Calculated properties

zircon-type holmium orthovanadate | DFT-LDA | B_0: 160 GPa; vs experimental value: bulk modulus 143 GPa (powder, high-pressure X-ray diffraction in argon)
α-quartz-type gallium arsenate (No. 152) | PBE+D3, Reuss's bound, as under hydrostatic pressure | B_0: 36 GPa
PbAlO(BO3) (Pnma) | AM05 | B_0: 74 GPa
titanite (calcium titanium silicate) (No. 15) | GGA-PBE | B_0: 121 GPa; vs experimental value: bulk modulus 131.4 GPa (titanite structure, A2/a, isothermal, high-pressure phase, fit to data above 3.6 GPa, K' fixed at 4, high-pressure X-ray diffraction)
boron carbide (No. 8) | optB88-vdW | B_0: 237 GPa; vs experimental value: B4C (R-3m): bulk modulus 255 GPa
beta-gallium(II) sulfide | PBE+D3, Reuss's bound, as under hydrostatic pressure | B_0: 29 GPa; vs experimental value: bulk modulus 37 GPa
AlB2-type scandium diboride | rVV10 | B_0: 191 GPa; vs experimental value: bulk modulus 196 GPa (powder, high-pressure X-ray diffraction)
gadolinium aluminate perovskite | r2SCAN0 | B_0: 214 GPa; vs experimental value: bulk modulus 203 GPa (perovskite, isotropic aggregate)
skutterudite PrRu4P12 | HSE06+D3 | B_0: 202 GPa; vs experimental value: bulk modulus 207 GPa (give or take 12, at room temperature, by x-ray diffraction under pressure, on a powder)
alpha-arsenic tritelluride | AM05 | B_0: 20 GPa; vs experimental value: bulk modulus 24 GPa (powder, high-pressure X-ray diffraction)
CeB6 (Pm-3m) | BEEF-vdW | B_0: 166 GPa; vs experimental value: bulk modulus 168 GPa (CsCl-type)
antifluorite Mg2Sn (Fm-3m) | LAK | B_0: 43 GPa; vs experimental value: bulk modulus 41.3 GPa (Voigt average from measured stiffnesses)